First-principles data

Calculations on hexagonal diplatinum silicide with DFT (PBE) yield a calculated bandgap energy of 0.00 eV.

Experiment gives unstrained Si3N4 (c (cubic), Fd-3m) a band gap of 4.8 eV. Calculations on beta-silicon nitride in P6₃/m ((10-10) plane strained biaxially by +1%, remaining dimensions unchanged) with PBE0@PBE yield a calculated smallest direct gap of 6.572 eV.

With DFT (PBE), we obtain for monoclinic MgCd₂ZnO₄ in Pm (+1% [001] uniaxial strain) an effective mass of electrons of 0.14 m_e.

With PET-OMat-S (machine-learned potential), we obtain for orthorhombic In₃AsSb₂ in Imm2 (external pressure of 2 GPa) a lowest zone-centre optic mode frequency (negative when imaginary) of 35.54 cm-1.

With DFT (PBEsol), we obtain for orthorhombic SnGeSi₂O₈ in Pmmm an average volume per atom of 9.4 Å3/atom.

With r2SCAN meta-GGA, we obtain for hexagonal Al₂Nb in P6/mmm a calculated bandgap energy of 0.00 eV.

Calculations on a sheet of BiSbGa2Te6 (+6% biaxial strain in its plane) with DFT-LDA (remark: doubtful) yield a CBM depth below vacuum of 4.94 eV.

With PET-OMat-S (machine-learned potential), we obtain for InGaAlP3 in Cm (-0.75% biaxial strain in the (100) plane) an elastic strain energy of 1.156 meV/atom and an average in-plane stress (tensile positive) of -1.112 GPa.

With rigid-ion Morse (force field), we obtain for SrZrO3 in Imma an energy relative to the Pm-3m phase of -16.94 meV/atom.

Calculations on orthorhombic VNbO₄ in Cmmm ((100) plane strained biaxially by +2%, remaining dimensions unchanged) with DFT (PBE) yield a DOS near EF (about ±0.2 eV) of 0.592 states/eV per atom, a spin polarization near EF of 91.21 %, a largest atomic spin magnetic moment of 1.695 μB, an elastic strain energy of 12.12 meV/atom and an average in-plane stress (tensile positive) of 8.507 GPa.

Calculations on monoclinic silver carbonate in C2/m (with the lattice vectors of Na₂CO₃) with HSE06@PBE yield a calculated smallest direct gap of 2.464 eV.

With DFT (PBE), we obtain for TiNb3Al2C2 in P-3m1 (+1% biaxial strain in the (0001) plane) a cell length a of 3.125 Å, a unit-cell parameter c of 27.65 Å, a calculated density of 5.744 g/cm^3, an average nearest-neighbor distance of 2.346 Å, a smallest first-neighbour distance of titanium of 2.129 Å and a maximum first-shell Ti–neighbour separation r_max of 2.129 Å.

With MACE-MPA-0 (machine-learned potential), we obtain for tetragonal Ba₂LaTi₃O₈ in P4/mmm a G_VRH of 74.11 GPa, a Hill Young's modulus EH of 189.0 GPa, a C11 of 267.8 GPa, a C12 of 125.8 GPa, a C13 of 86.65 GPa and a C33 of 172.7 GPa.

With DFT (PBEsol), we obtain for tetragonal NaAuSe in P4/nmm a lowest zone-centre optic mode frequency (negative when imaginary) of -55.23 cm-1.

With r²SCAN+rVV10+SOC, we obtain for trigonal Sc₃InGa₂N₆ in P3m1 a calculated bandgap energy of 1.47 eV.

Calculations on trigonal In₃NAs₂ in P3m1 with optB88-vdW yield an average volume per atom of 25.1 Å3/atom.

In the lab, unstrained Li2ZnSnSe4 (Pc) shows a volume of 24.45 Å³/atom (296 K, diffraction). With PET-MAD-S 1.6 (machine-learned potential), we obtain for tetragonal Li₂ZnSnSe₄ in I-4 (under biaxial strain of +2% in the (001) plane) an average volume per atom of 25.2 Å3/atom.

With GFN1-xTB (tight binding), we obtain for rhombohedral ordered Ge₀.₂Si₀.₈ in R3m an effective mass of electrons of 0.35 m_e.

When Sb (R-3m) is measured, the volume is 29.96 Å³/atom (4 K, diffraction). With r2SCAN meta-GGA, we obtain for rhombohedral antimony in R-3m an average volume per atom of 31.7 Å3/atom.

With DFT (PBE), we obtain for hexagonal Ta₂InC in P6₃/mmc a DOS near EF (about ±0.2 eV) of 0.425 states/eV per atom.

Experimentally, AlN (P63mc) has a band gap of 6.2 eV (adamantine, 300 K). Calculations on aluminum nitride with B3PW91 yield a calculated smallest direct gap of 5.906 eV.

With DFT-LDA, we obtain for Sc2GaAl3N6 in P3m1 an incompressibility of 251 GPa.

With DFT (PBEsol), we obtain for trigonal ordered Cd₀.₇₅Hg₀.₂₅S in P3m1 a calculated density of 5.531 g/cm^3, an average nearest-neighbor distance of 2.530 Å, a cell length a of 4.140 Å, a unit-cell parameter c of 13.47 Å and an average of the 4 shortest interatomic distances from the S site of 2.532 Å.

Calculations on rhombohedral ordered Si₀.₅Sn₀.₅ in R3m with LDA+SOC (remark: doubtful) yield a DOS near EF (about ±0.4 eV) of 0.151 states/eV per atom.

Calculations on tetragonal TiMoRu₂ in P4/mmm with DFT (PBEsol) yield an E_f of -0.26 eV per atom.

In experiments on Fe3Ga (Fm-3m), the ordered moment is 1.7 μB (for Fe). With DFT (PBEsol), we obtain for D03 Fe₃Ga in Fm-3m a DOS near EF (about ±0.2 eV) of 0.916 states/eV per atom, an average electron speed at the Fermi level of 2.567 10⁵ m/s, a spin polarization near EF of -42.98 % and a largest atomic spin magnetic moment of 2.399 μB.

With DFT (PBEsol), we obtain for hexagonal Eu₂Sc₂CAs₂ in P-6m2 a calculated density of 5.703 g/cm^3, an average nearest-neighbor distance of 2.577 Å, a cell length a of 3.950 Å, a unit-cell parameter c of 11.98 Å and an average of the 4 shortest interatomic distances from the Eu site of 2.834 Å.

Calculations on Li3CuO3 in P42/mnm (+1.5% biaxial strain in the (001) plane) with PET-OMat-S+D3(BJ) (machine-learned potential) yield an average volume per atom of 9.6 Å3/atom.

With r2SCAN meta-GGA, we obtain for monoclinic Ta₃Ti₂C₅ in C2/m a DOS near EF (about ±0.2 eV) of 0.289 states/eV per atom.

With DFT (PBEsol), we obtain for rhombohedral ordered AlP₀.₅As₀.₅ in R3m (under biaxial strain of -1.2% in the (0001) plane) an elastic strain energy of 3.432 meV/atom and an average in-plane stress (tensile positive) of -2.143 GPa.

Calculations on trigonal Cd₂HgS₃ in P3m1 (under biaxial strain of -1% in the (0001) plane) with DFT (PBEsol) yield an effective mass of electrons of 0.05 m_e.

Measurements on S (Fddd) find a Young's modulus of 19.4 GPa. Measurements on S (orthorhombic, Fddd) find a shear modulus of 5.3 GPa (single crystal, 298 K, isotropic aggregate value). Calculations on trigonal sulfur in P3₁21 with SevenNet-0 (machine-learned potential) (remark: doubtful: it relaxed to a cell whose proportions differ from the given one's by over 8%) yield a G_VRH of 1.78 GPa, a Hill Young's modulus EH of 4.54 GPa, a C11 of 2.74 GPa, a C12 of 1.44 GPa, a C13 of 0.96 GPa and a C33 of 30.36 GPa.